Compound	Space group	System	Theory	Remark	Electron effective mass [m₀]	measured
RbNbS3	Amm2, orthorhombic	-	r2SCAN	doubtful: the gap is so narrow that the bands may be inverted	0.35	-
SnSi5C6	P3m1, trigonal	-3.6% equibiaxial strain in (10-10), other strain components zero	GFN1-xTB (tight binding)	-	0.78	-
Li2NbBiO6	R-3, rhombohedral	+1.5% uniaxial deformation along [0001]	PBEsol	-	0.72	-
copper diphosphide	P2_1/c, monoclinic	uniaxially strained by +2.4% along [010], zero transverse strain	LDA	-	0.50	-
β-bismuth(I) iodide	-	(100) biaxial strain, ε = +3.6%	rev-vdW-DF2	-	0.14	BiI (C2/m): electron mass 0.15 m_e (2.6e+18 carriers per cm³, in the basal plane, Shubnikov-de Haas cyclotron mass)
hexagonal lanthanum(III) oxide	P-3m1, trigonal	+2% uniaxial deformation along [1-100]	PBE	-	1.48	-
PbSi5C6	P3m1, trigonal	-	GFN1-xTB (tight binding)	-	0.73	-
ZrHfO4	Pmmn, orthorhombic	at the lattice parameters of ZrTiO4	PBE	-	1.03	-
SnPtS4	P2/m, monoclinic	-	TASK	-	0.53	-
rutile MnF2	P42/mnm	-	PBE	not the ground state	0.50	-
Lu2InGaO6	P-6m2, hexagonal	-	PBE	-	0.33	-
magnesium germanium nitride	P2_1/c, monoclinic	(010) biaxial strain, ε = -1%	RPBE	-	0.24	-
HfTiSnSiO8	I-4m2, tetragonal	external pressure of 12 GPa	r2SCAN	-	2.30	-
Na3LiZn2S4	Imm2, orthorhombic	uniaxially strained by +2.4% along [100], zero transverse strain	PBEsol	-	0.22	-
ScGaAl2N4	Pm, monoclinic	-	PBEsol	-	0.31	-
CdMnS2	Cm, monoclinic	uniaxially strained by +2.4% along [100], zero transverse strain	PBE	-	0.23	-
MgCd2HgTe4	Pm, monoclinic	-	LDA	-	0.05	-
CaPdBr6	R-3, rhombohedral	-	PW91	doubtful	2.55	-
Tl2ClBr	P4/mmm	-	PBEsol	-	0.33	-
Mg3HgSTe3	Pmm2, orthorhombic	-	LAK	-	0.23	-
NaAgLi2H8N4	C2, monoclinic	+3.6% uniaxial deformation along [001]	PBE+D3(BJ)	-	0.57	-
Ba2InNbO6	P4/mmm	+2% biaxial strain in the (001) plane	PBEsol	doubtful: the gap is so narrow that the bands may be inverted	0.46	-
Pb2TiHfO6	Pmm2, orthorhombic	(001) biaxial strain, ε = -3%	PBE	doubtful	1.06	-
GeSi2O6	C2	-	PBE	-	0.63	-